Computed values

Within GGA-PBE, Au_Ru in LaRu2Si2 [I4/mmm] (1 out of 10) is found to have a substitutional energy of 0.70 eV.

In the lab, TiO2 (rutile, P42/mnm) shows a formation enthalpy of -225.7 kcal/mol. pyrite-type TiO2 [Pa-3] was studied in GGA-PBE (remark: doubtful: it includes the strain energy of another functional's geometry), where its E_f equals -2.78 eV per atom.

Within WC, a two-dimensional crystal of TiPtSeS2Te (remark: doubtful) is found to have an E_vac − EF of 4.67 eV.

Within GGA-PBEsol, Ge_N (site 1 of 2) in β-Si3N4 (1 out of 16) is found to have a c of 2.945 angstrom, a mean distance between the dopant and its 3 nearest neighbours of 2.326 angstrom and a change in average atomic volume of 2.895 %.

Within GGA-PBEsol, the (111) surface of L12 Ni3Pt [Pm-3m] (4.2 Å film) is found to have a magnetic moment of 0.65 Bohr magnetons per atom.

Within r²SCAN, the (100) surface plane of WTiO4 [Pmma] (d_slab = 7.9 Å) is found to have a mean density of states in a window of roughly ±0.2 eV centred on EF of 0.180 states/eV per atom.

Within GGA-PBE, the (100) surface plane of In3P2Sb [I-4m2] (d_slab = 6.5 Å) is found to have an ionization potential of 4.57 eV.

PbGe [F-43m] was studied in r²SCAN, where its mean density of states in a window of roughly ±0.4 eV centred on EF equals 0.161 states/eV per atom.

The (010) surface plane of ordered In0.75Ga0.25N [Cm] (d_slab = 5.2 Å) was studied in GGA-PBE, where its surface formation energy equals 1.30 J/m^2.

Within BLYP, the (11-20) surface plane of LuYO3 [P3m1] (d_slab = 5.4 Å) is found to have an E_vac − E_CBM of 0.91 eV.

O_i^{×} in RhIrO4 [Cmmm] (24-atom host supercell, chemical potentials taken from the elemental phases) was studied in GGA-PBEsol, where its energy of formation equals 3.11 eV.

Within HSE06@PBE, ordered ZnS0.5Se0.5 [P-4m2] is found to have a calculated largest energy gap near the Fermi level of 2.733 eV and a calculated energy gap between occupied and unoccupied states of 2.733 eV.

V_Zr^{×} in rock-salt ZrP (32-site supercell) was studied in r²SCAN, where its mean density of states in a window of roughly ±0.4 eV centred on EF equals 0.432 states/eV per atom.

The (100) surface plane of ordered Hf0.5Ti0.5O2 [P-421m] (d_slab = 9.3 Å) was studied in GGA-PBE, where its E_vac − E_CBM equals 4.46 eV.

The (10-10) surface plane of ScAl3O6 [P-3m1] (d_slab = 10.9 Å) was studied in GGA-PBEsol, where its E_vac − E_CBM equals 3.20 eV.

The (0001) surface plane of hexagonal close-packed Lu (d_slab = 16.1 Å) was studied in GGA-PBEsol, where its mean density of states in a window of roughly ±0.2 eV centred on EF equals 2.045 states/eV per atom.

Within HSE, LiSbO3 [R-3] is found to have a calculated direct band gap of 5.043 eV.

Within GGA-PBEsol, Fe2PtNi [Pmmm] is found to have a bulk modulus B0 of 224 GPa.

Within DFT-LDA, a two-dimensional crystal of ordered Sn0.5Ge0.5S [Pmc21] (3 ML) (remark: doubtful) is found to have an ionization potential of 4.18 eV.

Within HSE, N_O (next to 2 V and 1 W) in WVO4 [Cmmm] (1 out of 16) (remark: not the ground state) is found to have a total spin magnetic moment of the cell of 7.431 μB and a maximum atom-resolved spin moment of 1.442 μB.

The (110) surface of rock-salt NaBr [Fm-3m] (6.3 Å film) was studied in GGA-PBEsol, where its average nearest-neighbour interatomic distance equals 2.911 angstrom, its slab thickness between the outermost nuclei equals 4.195 angstrom and its separation of the closest pair of atoms equals 2.860 angstrom.

Within vdW-DF2, N_O (site 3 of 3) in ordered Ge0.25Si0.75O2 [Cmmm] (6.25% N doping) is found to have a total spin magnetic moment of the cell of 1 μB and a maximum atom-resolved spin moment of 0.809 μB.

V_Hf^{×} in HfNbCN [R3m] (28-atom host supercell, chemical potentials taken from the elemental phases) was studied in PET-OMat-S (machine-learned potential), where its energy of formation equals 4.05 eV.

La4Mn7CoGe4 [R3m] was studied in r²SCAN (remark: doubtful: it includes the strain energy of another functional's geometry), where its mixing energy relative to LaCo2Ge and LaMn2Ge in the R-3m structure equals -21.05 meV atom⁻¹.

A neutral Al vacancy (site 1 of 3) in GaAl3O6 [R3] (40-atom cell, from the pure elements) was studied in MACE-MPA-0 (machine-learned potential), where its energy of formation equals 11.81 eV.

Within GGA-PBE, Co substituting for Fe in BaFe2S4 [P63] (1 in 8) is found to have a total spin magnetic moment of the cell of 1 μB and a maximum atom-resolved spin moment of 2.692 μB.

The (010) surface plane of beta-WP2 (d_slab = 16.7 Å) was studied in r²SCAN (remark: doubtful: it includes the strain energy of another functional's geometry), where its surface formation energy equals 1.54 J/m^2.

Experiment gives BaNbO3 (Pm-3m) a volume of 13.18 Å³/atom (diffraction). cubic BaNbO3 was studied in MACE-MPA-0 (machine-learned potential), where its volume per atom equals 14.3 Å^3/atom.

Within GGA-PBE, the (110) surface plane of ordered Ta0.5Nb0.5Tc [Fm-3m] (d_slab = 6.8 Å) is found to have an average nearest-neighbour interatomic distance of 2.695 angstrom, a slab thickness between the outermost nuclei of 4.450 angstrom and a separation of the closest pair of atoms of 2.662 angstrom.

Within RPBE, the (11-20) surface plane of ordered Hf0.25Zr0.75 [P-6m2] (d_slab = 6.4 Å) is found to have a mean density of states in a window of roughly ±0.2 eV centred on EF of 1.433 states/eV per atom.

Within GGA-PBEsol, the (100) surface plane of MnP [Pnma] (d_slab = 7.7 Å) is found to have an average nearest-neighbour interatomic distance of 2.256 angstrom, a slab thickness between the outermost nuclei of 6.974 angstrom and a separation of the closest pair of atoms of 2.248 angstrom.

Within GGA-PBEsol, Mn_Li in Heusler LiAg2In [Fm-3m] (1 out of 8) is found to have a mean density of states in a window of roughly ±0.4 eV centred on EF of 0.321 states/eV per atom, a near-EF spin polarization of -8.65 %, a total spin magnetic moment of the cell of 4.234 μB and a maximum atom-resolved spin moment of 3.962 μB.